According to PBEsol, HfTaC<sub>2</sub> [#166] has a cell volume per atom of 11.5 Å3/atom. At the LDA level, HfScW<sub>2</sub>Mo<sub>2</sub> [#44] shows a cell volume per atom of 17.4 Å3/atom. According to PBE, WC-type NbN (+1.5% biaxial strain in the (11-20) plane) has a cell volume per atom of 11.2 Å3/atom. In the lab, unstrained NbN (P-6m2) shows a volume of 10.44 Å³/atom (diffraction). At the SevenNet-0 (machine-learned potential) level, LaAlTa<sub>2</sub>O<sub>8</sub> [#5] shows a cell volume per atom of 13.7 Å3/atom.